Formula  Symmetry  Case  Functional  Remark  Result  experiment
Rb₂IrO₂F₄ (1 1 0)  C2/m  10.3 Å slab  HSE  doubtful: the cells may be in different spin or electronic states, so their differences needn't come from the stated change  largest spin moment on one atom 0.435 μB  -
Tl₄Cr₂F₂I₅Cl  C2/m  -  HSE  -  largest spin moment on one atom 3.348 μB  -
hexagonal gadolinium(III) oxide (11-20)  P-3m1  3.7 Å slab  HISS  -  largest spin moment on one atom 6.878 μB  -
SrCaMnSe₃  Cmcm  -  vdW-DF  not the ground state  largest spin moment on one atom 4.251 μB  -
FePt₃ (0001)  P6₃/mmc  8.9 Å slab  HSE  -  largest spin moment on one atom 3.811 μB  -
Ba₂Ag₂CoO₂Se₂ (1 0 0)  I4/mmm  4.0 Å slab  r²SCAN  -  largest spin moment on one atom 2.468 μB  -
KH₃Cu₂P₂O₈F₂  C2/m  -  GGA-PBEsol  -  largest spin moment on one atom 0.671 μB  -
CsCeCdSe3  Cmcm  -  HSE  -  largest spin moment on one atom 0.990 μB  -
MoCr (0 0 1)  Fd-3m  12.0 Å slab  HSE  doubtful  largest spin moment on one atom 3.418 μB  -
Rb₄IrO₄ (0 1 0)  C2/m  12.9 Å slab  r²SCAN  doubtful: two programs disagree under PBEsol  largest spin moment on one atom 1.345 μB  -
wolframite-type nickel molybdate  P2/c  -  mTASK  not the ground state  largest spin moment on one atom 1.717 μB  NiMoO4 (C2/m): ordered moment = 1.62 μB (for Ni, 1.5 K, neutron powder diffraction)
Ce₂SeF₄ (10-11)  R-3m  7.0 Å slab  GGA-PBEsol  -  largest spin moment on one atom 0.933 μB  -
Mg₂MnI₆  P-31m  two-dimensional (2D) nanosheet, 2L  LDA  -  largest spin moment on one atom 4.737 μB  -
LiNbO3-type ZnTiO3  R3c  Mo substituting for Zn, 1 in 8  DD-r²SCANH  doubtful: differences from other cells or methods may come from unequal k-meshes, smearings or other settings  largest spin moment on one atom 1.718 μB  -
weberite-type Na₂NiCrF₇  -  -  r²SCAN+rVV10  not the ground state  largest spin moment on one atom 2.565 μB  -
BaMgBiH  P3m1  neutral missing Bi atom, calculated in a cell of 32 atoms  GGA-PBEsol  -  largest spin moment on one atom 0.020 μB  -
TiV2MoO10  P4  neutral V vacancy, 28-atom cell  TM  doubtful: differences from other cells or methods may come from unequal k-meshes, smearings or other settings  largest spin moment on one atom 0.452 μB  -
Cu₂MnSiS₄  Pmn2₁  -  MS-PBEl  -  largest spin moment on one atom 4.343 μB  ordered moment = 4.1 μB (for Mn, give or take 0.1, at 2 K, by neutron diffraction, on a powder)
MgLa₂CoO₆  R-3  -  LDA  -  largest spin moment on one atom 0.739 μB  -
Cs₄IrO₄  C2/m  -  HSE  -  largest spin moment on one atom 1.427 μB  -
monoclinic ferric arsenate  -  -  HSE  not the ground state  largest spin moment on one atom 4.098 μB  ordered moment = 4.01 μB (for Fe, 4.2 K, time-of-flight neutron powder diffraction)
SrRuTeO₆  P312  -  r²SCAN+D3(BJ)  -  largest spin moment on one atom 1.291 μB  -
TaMn₄Zn  F-43m  neutral Mn-on-Zn antisite, calculated in a cell of 24 atoms  r²SCAN  doubtful  largest spin moment on one atom 3.301 μB  -
Ruddlesden-Popper Sr₃Fe₂O₆ (1 0 1)  -  3.7 Å slab  GGA-PBEsol  not the ground state  largest spin moment on one atom 3.570 μB  -
YFeF₆  C2/m  two-dimensional (2D) nanosheet, 1-layer-thick film  r²SCAN  -  largest spin moment on one atom 4.181 μB  -
CsCaMnCl6  C2  (100) surface, 13.8 Å film  HSE12  -  largest spin moment on one atom 3.890 μB  -
PuBr3-type neodymium(III) bromide  -  -  rVV10+SOC  -  largest spin moment on one atom 2.883 μB; largest orbital moment on one atom, in size 1.101 μB  -
Ba3NiO4  R-3c  -  GGA-PBEsol  -  largest spin moment on one atom 1.244 μB  -
CaCr₂Se₄  P2/m  -  TASK  -  largest spin moment on one atom 3.183 μB  -
ordered Sn₀.₀₆₂₅Ge₀.₈₇₅Si₀.₀₆₂₅  R3m  neutral missing Ge atom (site 9 of 14), calculated in a cell of 48 atoms  revTPSS  -  largest spin moment on one atom 0.000 μB  -
Cs₂NiP₂S₆  P2₁/c  -  GGA-PBEsol  -  largest spin moment on one atom 1.231 μB  -
MgVO₂  C2/m  -  GGA-PBEsol  -  largest spin moment on one atom 1.947 μB  -